First-principles data

FeMnSSe (R3m, no. 160), (10$\bar{1}$0) in-plane biaxial strain of +2.4% / DFT (PBEsol) / total magnetic moment per atom 1.3 Bohr magnetons per atom
CoCrGe$_{2}$ (P2$_{1}$, no. 4) / vdW-DF2 / total magnetic moment per atom 0.2 Bohr magnetons per atom
Na3Mn4Ge4 (I-43m) / DFT (PBE) / total magnetic moment per atom 1.0 Bohr magnetons per atom
Fe$_{3}$Co (Pm$\bar{3}$m, no. 221), at the lattice parameters of Fe$_{3}$Pt / DFT (PBE) / total magnetic moment per atom 2.4 Bohr magnetons per atom [expt.: unstrained Fe0.75Co0.25 (alloy, Im-3m): saturation moment per atom = 2.45 μB (magnetization)]